chalcopyrite AgGaS2 (I-42d) was studied in r2SCAN+rVV10, where its average volume per atom equals 21 Å³ per atom. In experiments on it, the volume is 21.15 Å³/atom (diffraction).
lutetium tantalate (LuTaO4) (P4/nbm) was studied in r2SCANh, where its average volume per atom equals 12 Å³ per atom. As measured, LuTaO4 (P2/c) has a volume of 11.92 Å³/atom (diffraction).
Within r2SCAN, La3Ta4N3 (P4/nmm) is found to have an average volume per atom of 19 Å³ per atom.
Within r2SCAN, ZnCo2InSe4 (P-42m) is found to have an average volume per atom of 23 Å³ per atom.
Within r2SCAN+rVV10, NbICl (P-1) is found to have an average volume per atom of 29 Å³ per atom.
Ba2FeTiO6 (R3m) was studied in r2SCAN, where its average volume per atom equals 13 Å³ per atom.
Ta2NbB3S2 (P3m1) was studied in r2SCAN+rVV10, where its average volume per atom equals 14 Å³ per atom.
Within r2SCAN, NaCd2 (I4/mmm) is found to have an average volume per atom of 23 Å³ per atom.
CrAsO3 (Pnma) was studied in PBE, where its average volume per atom equals 11 Å³ per atom.
Within r2SCAN+rVV10, AgTaSe3 (Pnma) is found to have an average volume per atom of 25 Å³ per atom.
In5S8 (F-43m) was studied in r2SCAN, where its average volume per atom equals 24 Å³ per atom.
Li3Mg2Ga (P63/mmc) was studied in PBE, where its average volume per atom equals 18 Å³ per atom.
SrGeO3 (Pm-3m) was studied in r2SCAN, where its average volume per atom equals 11 Å³ per atom. Experimentally, SrGeO3 (C2/c) has a volume of 15.91 Å³/atom (293 K, diffraction).
niobium trisulfide-I (P-1) was studied in r2SCAN+rVV10, where its average volume per atom equals 19 Å³ per atom.
Rb3Mn2P2Cl (I4mm) was studied in r2SCAN+rVV10, where its average volume per atom equals 28 Å³ per atom.
paradamite (Zn2(AsO4)(OH)) was studied in PBE, where its average volume per atom equals 12 Å³ per atom. Measurements on it find a volume of 11.64 Å³/atom (diffraction).
Within r2SCAN+U, Li2Ni3RuO8 (P-1) is found to have an average volume per atom of 10 Å³ per atom.
Within r2SCAN+U, MnVO2F4 (P1) is found to have an average volume per atom of 12 Å³ per atom.
RbGa15O23 (R-3m) (no spin) was studied in r2SCAN, where its average volume per atom equals 11 Å³ per atom.
ScTi2H4 (Fd-3m) was studied in PBEsol, where its average volume per atom equals 10 Å³ per atom.
Within r2SCAN, LaCeIr4 (R-3m) is found to have an average volume per atom of 19 Å³ per atom.
Cs2AuF5 (C2/m) was studied in r2SCAN, where its average volume per atom equals 21 Å³ per atom.
Within PBE, KAg2VSe4 (I-42m) is found to have an average volume per atom of 28 Å³ per atom.
Within r2SCAN, ScZrPd (I4mm) is found to have an average volume per atom of 20 Å³ per atom.
La2NiO3F2 (Cccm) was studied in r2SCAN+U, where its average volume per atom equals 13 Å³ per atom.
Within r2SCAN+U+rVV10, Ruddlesden-Popper Sr3Fe2O6 (I4/mmm) is found to have an average volume per atom of 14 Å³ per atom.
Within r2SCAN, CuCr3O8 (C2/m) is found to have an average volume per atom of 12 Å³ per atom.
Within r2SCAN, Ru2Ir3Be4Si (R-3m) is found to have an average volume per atom of 11 Å³ per atom.
SrMg2Rh2 (I4/mmm) was studied in r2SCAN, where its average volume per atom equals 21 Å³ per atom.
Si2H3F5 (R3m) was studied in optB86b-vdW, where its average volume per atom equals 15 Å³ per atom.
Within r2SCAN, MgIr2 (P63/mmc) is found to have an average volume per atom of 16 Å³ per atom. When it is measured, the volume is 16.17 Å³/atom (diffraction).
Within r2SCAN, Fe3Cr3O8 (R-3m) is found to have an average volume per atom of 10 Å³ per atom.